We ran r²SCAN on cubic Na$_{3}$Sb and found that its volume is 26.0 Å³/atom. Experiment gives Na3Sb (P63/mmc) a volume of 29.48 Å³/atom (diffraction).
We ran r2SCAN+rVV10 on Rb$_{3}$Au$_{3}$Sb$_{2}$ (R$\bar{3}$m, rhombohedral) and found that its density is 7.02 g/cm³, its energy above competing phases is -35 meV/atom and its cohesive energy is 2.95 eV/atom.
We ran r2SCAN+rVV10 on NaZnP (P6$_{3}$/mmc, hexagonal) (remark: without LO-TO splitting) and found that its top optical phonon is 349 cm-1.
When K$_{4}$Cd$_{6}$As$_{5}$ (I4/mmm, tetragonal) is calculated with r²SCAN, the density is 4.88 g/cm³, the energy above competing phases is 55 meV/atom, the cohesive energy is 2.04 eV/atom and the states at Fermi level is 0.12 per eV per atom.
We ran r2SCAN+rVV10 on Mn$_{3}$Ge$_{2}$Te$_{5}$ (P$\bar{3}$m1, trigonal) and found that its electron mass in the lightest direction is 0.53 mₑ, its electron mass in the heaviest direction is 0.60 mₑ, its density-of-states mass of the electrons is 0.81 mₑ, its electrons' distance to the next band at their edge is 0.47 eV, its electrons' least distance to the next band, among the states near their edge is 0.00 eV and its hole mass in the lightest direction is 0.37 mₑ.
We ran derived from perturbation theory for the dielectric response (r2SCAN) on ScOI (C2/m, monoclinic) and found that its birefringence within the layers is 0.090.
When Rb2Au2Cd (Immm) is calculated with r2SCAN, from the Fermi surface, the mean plasma frequency is 4.74 eV.
We ran LDA on Ca2Sc2Pb2O (I4/mmm) and found that its density is 6.48 g/cm³ and its states at Fermi level is 0.16 per eV per atom.
When K$_{2}$Cu$_{2}$PTe (Pmmn, orthorhombic) is calculated with r2SCAN+rVV10, the volume is 25.1 Å³/atom.
When NaAlGe (P4/nmm, tetragonal) is calculated with r2SCAN+rVV10, the net moment is 0.00 μB/atom.
We ran r2SCAN+rVV10 on Sr$_{2}$GaNbO$_{6}$ (C2/m, monoclinic) and found that its theoretical least direct gap is 3.91 eV. In experiments on Sr2GaNbO6 (I4/m), the band gap is 3.8 eV (powder, diffuse reflectance).
When LuTe$_{3}$ (Cmcm, orthorhombic) (wavelength: 633, thickness: 10) is calculated with r²SCAN, the least plasma energy over polarisations is 0.72 eV, the reflectance at 633 nm is 65 %, the plasmonic quality −ε1/ε2 at 633 nm is 1.36, the lightness L* is 77, the redness a* is 6 and the yellowness b* is 29.